Simulation summary

Calculations on C14H24Si2 (C2/m) with r2SCAN+rVV10 yield a volume of 9.5 Å³ per atom. Experimentally, C14H24Si2 (C2/m) has a volume of 10.27 Å³/atom (173 K, diffraction).
With r2SCAN, we obtain for MgAg2GeS4 (I-42m) a volume of 22.3 Å³ per atom.
Calculations on Sr2CdO2I2 (C2/m) with LDA yield a volume of 24.1 Å³ per atom.
With PET-OMat-S (machine-learned potential), we obtain for intermetallic Al3Ni4 (I4/mmm) a volume of 12.2 Å³ per atom.